According to r2SCAN+rVV10, CsHgBr3 (space group #152) has a linear pressure coefficient of Eg of -469 meV/GPa, a theoretical hydrostatic deformation potential of the gap (dE_g/dlnV) of 7.12 eV, a theoretical direct band gap deformation potential ∂Eg,dir/∂ln V of 5.32 eV and a bulk modulus of 15.2 GPa. According to r2SCAN+rVV10, WO(P2O7) (space group #12) has a linear pressure coefficient of Eg of 22.2 meV/GPa, a theoretical hydrostatic deformation potential of the gap (dE_g/dlnV) of -0.64 eV, a theoretical direct band gap deformation potential ∂Eg,dir/∂ln V of -0.43 eV and a bulk modulus of 28.9 GPa. According to r2SCAN+U, Ca6MoO8 (space group #139) has a linear pressure coefficient of Eg of -9.3 meV/GPa, a theoretical hydrostatic deformation potential of the gap (dE_g/dlnV) of 1.03 eV, a theoretical direct band gap deformation potential ∂Eg,dir/∂ln V of 0.94 eV, a normalized volume derivative of the magnetic moment, (V/M)(dM/dV) of 0.06 and a bulk modulus of 111 GPa. According to r2SCAN+rVV10, Ba2MgSe3 (space group Pnma) has a linear pressure coefficient of Eg of -43.6 meV/GPa, a theoretical hydrostatic deformation potential of the gap (dE_g/dlnV) of 1.80 eV, a theoretical direct band gap deformation potential ∂Eg,dir/∂ln V of 1.80 eV and a bulk modulus of 41.3 GPa. According to r2SCAN+rVV10, C14H16CoN6O4S2 (space group #2) has a linear pressure coefficient of Eg of -0.2 meV/GPa, a theoretical hydrostatic deformation potential of the gap (dE_g/dlnV) of 0.00 eV, a theoretical direct band gap deformation potential ∂Eg,dir/∂ln V of 0.20 eV, a normalized volume derivative of the magnetic moment, (V/M)(dM/dV) of -0.02 and a bulk modulus of 14.4 GPa. According to r2SCAN+U, ZnNi2TeO6 (space group #58) has a linear pressure coefficient of Eg of 20.7 meV/GPa, a theoretical hydrostatic deformation potential of the gap (dE_g/dlnV) of -3.43 eV, a theoretical direct band gap deformation potential ∂Eg,dir/∂ln V of -3.89 eV, a normalized volume derivative of the magnetic moment, (V/M)(dM/dV) of 0.07 and a bulk modulus of 166 GPa. According to r2SCAN+rVV10, AgIn3Te4 (space group #115) has a linear pressure coefficient of Eg of -41.1 meV/GPa, a theoretical hydrostatic deformation potential of the gap (dE_g/dlnV) of 1.33 eV, a theoretical direct band gap deformation potential ∂Eg,dir/∂ln V of 0.72 eV and a bulk modulus of 32.4 GPa. According to r2SCAN+rVV10, C5H9LuN2O8 (space group #20) has a linear pressure coefficient of Eg of -27.1 meV/GPa, a theoretical hydrostatic deformation potential of the gap (dE_g/dlnV) of 1.26 eV, a theoretical direct band gap deformation potential ∂Eg,dir/∂ln V of 1.06 eV and a bulk modulus of 46.5 GPa. According to DFT (r2SCAN), Na2Cu2Si4O11 (space group #2) has a linear pressure coefficient of Eg of 9.6 meV/GPa, a theoretical hydrostatic deformation potential of the gap (dE_g/dlnV) of -0.47 eV, a theoretical direct band gap deformation potential ∂Eg,dir/∂ln V of -0.15 eV, a normalized volume derivative of the magnetic moment, (V/M)(dM/dV) of -0.06 and a bulk modulus of 49.0 GPa. According to r2SCAN+rVV10, haydeeite (Cu3Mg(OH)6Cl2) has a linear pressure coefficient of Eg of 6.0 meV/GPa, a theoretical hydrostatic deformation potential of the gap (dE_g/dlnV) of -0.30 eV, a theoretical direct band gap deformation potential ∂Eg,dir/∂ln V of 0.16 eV, a normalized volume derivative of the magnetic moment, (V/M)(dM/dV) of 0.01 and a bulk modulus of 49.2 GPa. According to DFT (r2SCAN), Sr(BrO3)2·H2O (space group #15) has a linear pressure coefficient of Eg of -54.6 meV/GPa, a theoretical hydrostatic deformation potential of the gap (dE_g/dlnV) of 1.98 eV, a theoretical direct band gap deformation potential ∂Eg,dir/∂ln V of 1.80 eV and a bulk modulus of 36.3 GPa. According to r2SCAN+U+rVV10, Co(O2)F2 (space group #13) has a linear pressure coefficient of Eg of -36.4 meV/GPa, a theoretical hydrostatic deformation potential of the gap (dE_g/dlnV) of 0.71 eV, a theoretical direct band gap deformation potential ∂Eg,dir/∂ln V of 0.63 eV, a normalized volume derivative of the magnetic moment, (V/M)(dM/dV) of 0.01 and a bulk modulus of 19.5 GPa. According to r2SCAN+U, BaMo3(BO3)4 (space group #5) has a linear pressure coefficient of Eg of 6.9 meV/GPa, a theoretical hydrostatic deformation potential of the gap (dE_g/dlnV) of -0.95 eV, a theoretical direct band gap deformation potential ∂Eg,dir/∂ln V of -0.95 eV, a normalized volume derivative of the magnetic moment, (V/M)(dM/dV) of 0.27 and a bulk modulus of 138 GPa. According to DFT (r2SCAN), wolframite-type indium vanadate (space group #13) has a linear pressure coefficient of Eg of 9.4 meV/GPa, a theoretical hydrostatic deformation potential of the gap (dE_g/dlnV) of -1.66 eV, a theoretical direct band gap deformation potential ∂Eg,dir/∂ln V of -1.66 eV and a bulk modulus of 176 GPa. In the lab, InVO4 (Cmcm) shows a bulk modulus of 69 GPa (powder, synchrotron X-ray diffraction in a diamond-anvil cell). In the lab, InVO4 (phase II) shows a pressure slope of the gap of 13.5 meV/GPa (optical absorption). According to DFT (r2SCAN), LiLa2HO3 (space group #71) has a linear pressure coefficient of Eg of 0.2 meV/GPa, a theoretical hydrostatic deformation potential of the gap (dE_g/dlnV) of -0.03 eV, a theoretical direct band gap deformation potential ∂Eg,dir/∂ln V of -0.91 eV and a bulk modulus of 132 GPa. According to r2SCAN+rVV10, CaYCuTe3 (space group #11) has a linear pressure coefficient of Eg of -46.6 meV/GPa, a theoretical hydrostatic deformation potential of the gap (dE_g/dlnV) of 1.93 eV, a theoretical direct band gap deformation potential ∂Eg,dir/∂ln V of 1.32 eV and a bulk modulus of 41.4 GPa. At the r2SCAN+rVV10 level, C16H20CuMo6N6O22 (space group #2) shows a linear pressure coefficient of Eg of -73.0 meV/GPa, a theoretical hydrostatic deformation potential of the gap (dE_g/dlnV) of 1.83 eV, a theoretical direct band gap deformation potential ∂Eg,dir/∂ln V of 1.83 eV and a bulk modulus of 25.1 GPa. According to DFT (r2SCAN), quartz-type gallium phosphate has a linear pressure coefficient of Eg of 60.0 meV/GPa, a theoretical hydrostatic deformation potential of the gap (dE_g/dlnV) of -2.45 eV, a theoretical direct band gap deformation potential ∂Eg,dir/∂ln V of -1.82 eV and a bulk modulus of 40.8 GPa. According to r2SCAN+U, Co3(PO4)4 (space group #14) has a linear pressure coefficient of Eg of -35.0 meV/GPa, a theoretical hydrostatic deformation potential of the gap (dE_g/dlnV) of 0.96 eV, a theoretical direct band gap deformation potential ∂Eg,dir/∂ln V of 1.30 eV, a normalized volume derivative of the magnetic moment, (V/M)(dM/dV) of 0.18 and a bulk modulus of 27.5 GPa. According to r2SCAN+U+rVV10, YCrF6 (space group #12) has a linear pressure coefficient of Eg of 19.2 meV/GPa, a theoretical hydrostatic deformation potential of the gap (dE_g/dlnV) of -0.71 eV, a theoretical direct band gap deformation potential ∂Eg,dir/∂ln V of -0.10 eV, a normalized volume derivative of the magnetic moment, (V/M)(dM/dV) of 0.02 and a bulk modulus of 36.8 GPa. At the r2SCAN+rVV10 level, Ag2GeSiTe4 (space group Fmm2) shows a linear pressure coefficient of Eg of 2.2 meV/GPa, a theoretical hydrostatic deformation potential of the gap (dE_g/dlnV) of -0.08 eV, a theoretical direct band gap deformation potential ∂Eg,dir/∂ln V of -0.67 eV and a bulk modulus of 37.1 GPa. At the r2SCAN+rVV10 level, Cs3KAg2Sb2 (space group Pm) shows a linear pressure coefficient of Eg of -33.9 meV/GPa, a theoretical hydrostatic deformation potential of the gap (dE_g/dlnV) of 0.60 eV, a theoretical direct band gap deformation potential ∂Eg,dir/∂ln V of 0.60 eV and a bulk modulus of 17.7 GPa. According to r2SCAN+rVV10, (C3H5ON2)(NO3) (space group #9) has a linear pressure coefficient of Eg of -47.2 meV/GPa, a theoretical hydrostatic deformation potential of the gap (dE_g/dlnV) of 0.89 eV, a theoretical direct band gap deformation potential ∂Eg,dir/∂ln V of 0.02 eV and a bulk modulus of 18.8 GPa. According to r2SCAN+rVV10, Cr(C3H6O)2(SCN)2 (space group #2) has a linear pressure coefficient of Eg of -246 meV/GPa, a theoretical hydrostatic deformation potential of the gap (dE_g/dlnV) of 3.00 eV, a theoretical direct band gap deformation potential ∂Eg,dir/∂ln V of 3.00 eV, a normalized volume derivative of the magnetic moment, (V/M)(dM/dV) of 0.09 and a bulk modulus of 12.2 GPa.